Simulation summary

Ru$_{5}$Au (P4/mmm, No. 123) by LDA -> density of electronic states g(E) within roughly 0.2 eV on either side of the Fermi level 1.062 states/eV per atom
Ag$_{7}$Cu (P4/mmm, No. 123) by PBEsol -> ΔE$_{f}$ 0.0 eV per atom
MnFeNi4Ga2 (P4/mmm), +2% uniaxial strain along [001] by SevenNet-0 (machine-learned potential) -> average volume per atom 12 Å3/atom
In$_{4}$Al$_{3}$Sb$_{2}$As$_{5}$ (R3m, No. 160) by PET-OMat-S (machine-learned potential) -> average volume per atom 29 Å3/atom
Y$_{2}$Ni$_{4}$AlGe$_{3}$ (P-4m2, No. 115), +3% [100] uniaxial strain by r2SCAN -> average volume per atom 16 Å3/atom
AgC$_{4}$N$_{3}$ (Ima2, No. 46), external pressure of 4 GPa by r2SCAN+D3(BJ) -> average volume per atom 13 Å3/atom
ScZr3Cu4 (I4/mmm), I4/mmm order with 42% unlike pairs by GAM (remark: doubtful: it includes the strain energy of another functional's geometry) -> ΔE$_{f}$ 0.0 eV per atom
C$_{6}$H$_{2}$F$_{4}$O$_{2}$ (P2$_{1}$/c, No. 14), +2% isotropic strain within the (010) plane by HSE06+D3(BJ) -> minimum optical phonon frequency ω$_{min}$ at the Γ point (imaginary modes negative) 33.84 1/cm
Ba$_{6}$NiAu (P-31c, No. 163), lattice fixed to that of Ba$_{6}$NiCu by PBEsol -> bulk modulus 15 GPa
Cu$_{6}$Hf$_{2}$TaAs$_{6}$ (P-31m, No. 162) by PBEsol -> ΔE$_{f}$ -0.3 eV per atom
wurtzite CdTe, +0.8% isotropic strain within the (10-10) plane by r2SCAN -> hole eff. mass (directional harmonic avg.) 0.251 m₀, strain energy E$_{s}$ 0.681 meV per atom, mean biaxial stress (tension positive) 0.491 GPa [experiment: unstrained CdTe (F-43m): hole mass = 0.63 m_e]
Fe5B2Si (I4/mcm), +2.4% uniaxial strain along [100], other dimensions held by r2SCAN -> density of electronic states g(E) within roughly 0.4 eV on either side of the Fermi level 0.533 states/eV per atom, degree of spin polarisation around E$_{F}$ -42.98 %, maximum atom-resolved spin moment 2.622 Bohr magnetons, strain energy E$_{s}$ 5.792 meV per atom, σ$_{uniaxial}$ (tensile > 0) 7.796 GPa
Fe8Pt (I4/mmm), spins ferromagnetic by PBEsol -> net magnetic moment μ 2.2 Bohr magnetons per atom
Nb2O5 (Pmma), -1% biaxial strain in the (001) plane by r2SCAN -> unit cell dimension a 7.292 Å, b lattice parameter 3.800 Å, unit-cell edge length c 6.220 Å, density 5.122 g/cm³, average nearest-neighbor distance ⟨d$_{NN}$⟩ 1.919 Å, shortest O–neighbor distance in the first coordination shell 1.900 Å [experiment: unstrained Nb2O5 (phase not stated): density = 4.5 g/cm³]
antiperovskite Co$_{4}$N by PBEsol+SOC -> net magnetic moment μ 1.3 Bohr magnetons per atom
Heusler MnFe$_{2}$Si, +2% isotropic strain within the (001) plane by PBEsol -> net magnetic moment μ 0.8 Bohr magnetons per atom [experiment: unstrained MnFe2Si (Fm-3m): saturation moment per atom = 0.625 μB (isothermal magnetization at 100 K)]
Pb$_{4}$Hf$_{3}$O$_{10}$ (I4/mmm, No. 139) by MGGAC -> hole eff. mass (directional harmonic avg.) 0.590 m₀
La2Rh4CoAs3 (P-4m2) by MACE-MPA-0 (machine-learned potential) -> bulk modulus 135 GPa
L10 VIr by GAM -> density of electronic states g(E) within roughly 0.2 eV on either side of the Fermi level 1.099 states/eV per atom, average v$_{F}$ 4.236 10⁵ m/s, arithmetic mean of the Voigt and Reuss shear moduli 142.5 GPa, E$_{Hill}$ 361.0 GPa, elastic tensor component C$_{11}$ 515.8 GPa, elastic tensor component C$_{12}$ 61.01 GPa
InAl$_{4}$As$_{4}$Sb (I-4m2, No. 119), +1.6% isotropic strain within the (001) plane by LAK -> effective mass of electrons 0.18 m₀
Rb$_{3}$CrO$_{8}$ (I-42m, No. 121) by PBEsol -> density 3.866 g/cm³, average nearest-neighbor distance ⟨d$_{NN}$⟩ 1.813 Å, unit cell dimension a 6.945 Å, unit-cell edge length c 7.771 Å, average first-shell bond length around the Rb site 3.005 Å [experiment: a = 6.982 Å (powder X-ray diffraction)]
MgCdHg$_{2}$Se$_{4}$ (P3m1, No. 156), -1% isotropic strain within the (0001) plane by PET-OMAD-S (machine-learned potential) -> average volume per atom 28 Å3/atom
Ti$_{3}$SnC (Pm-3m, No. 221) by OFR2 -> ΔE$_{f}$ -0.7 eV per atom
Ta5Ni (Cmmm) by PET-OMat-S (machine-learned potential) -> ΔE$_{f}$ 0.0 eV per atom
AsTe (Cmcm) by rev-vdW-DF2 -> average volume per atom 27 Å3/atom
Sc$_{4}$As$_{2}$Se$_{3}$ (C2/m, No. 12) by HSE06 -> average volume per atom 23 Å3/atom
AuPbBi (P3m1, No. 156), +2% isotropic strain within the (0001) plane by MS0 (remark: doubtful) -> strain energy E$_{s}$ 3.130 meV per atom
Hf$_{3}$Ru$_{4}$Zn (R-3m, No. 166), +3% isotropic strain within the (0001) plane by HSE06 -> average volume per atom 17 Å3/atom
Cu3HgTe4 (P-43m) by r2SCAN+rVV10 -> ΔE$_{f}$ 0.0 eV per atom
CaMgSb$_{2}$ (I4/mmm, No. 139) by PET-OMAD-S (machine-learned potential) -> elastic tensor component C$_{44}$ 26.42 GPa, Poisson's ratio (Voigt–Reuss–Hill average) 0.188, longitudinal sound velocity v$_{l}$ (polycrystalline) 3.982 km/s, polycrystalline transverse sound velocity 2.468 km/s, Debye temperature derived from elastic moduli 271.2 K
CuZr$_{2}$Sb$_{3}$ (P-4m2, No. 115) by HSE06 -> bulk modulus 100 GPa
Ga$_{3}$Al$_{2}$P$_{4}$As (R3m, No. 160) by r2SCAN -> density 3.685 g/cm³, average nearest-neighbor distance ⟨d$_{NN}$⟩ 2.371 Å, unit cell dimension a 3.891 Å, unit-cell edge length c 47.64 Å, average distance from the As site to its 4 nearest neighbors 2.420 Å